Computed values

Compound & Symmetry & experimental value & Theory & Atomic volume [A^3/atom] \\
\hline
I8In2Ra & C2/m, No. 12 & - & r2SCAN+rVV10 & 47 \\
As2ClLu5O10 & C2/m, No. 12 & - & DFT (r2SCAN) & 14 \\
CoY2Zn2 & C2/m, No. 12 & - & DFT (r2SCAN) & 20 \\
MnO4Ti & P2/c, No. 13 & - & r2SCAN+U & 10 \\
Cu5MnPt6 & Cmmm, No. 65 & - & DFT (r2SCAN) & 14 \\
Ca2LuO6Sb & C2/m, No. 12 & - & DFT (r2SCAN) & 13 \\
Cr8Cu3MgSe16 & R3m, No. 160 & - & DFT (r2SCAN) & 20 \\
Rb & I41/amd, No. 141 & Rb (Im-3m): volume = 88.14 Å³/atom (77 K, diffraction) & DFT (r2SCAN) & 98 \\
IrNbTaZr & F-43m, No. 216 & - & DFT (r2SCAN) & 17 \\
CuRh3 & C2/m, No. 12 & - & DFT (r2SCAN) & 13 \\
Sb3Sc2Zr3 & P63/mcm, No. 193 & - & DFT (r2SCAN) & 22 \\
CuLa2O6Ti & P21/c, No. 14 & - & DFT (r2SCAN) & 12 \\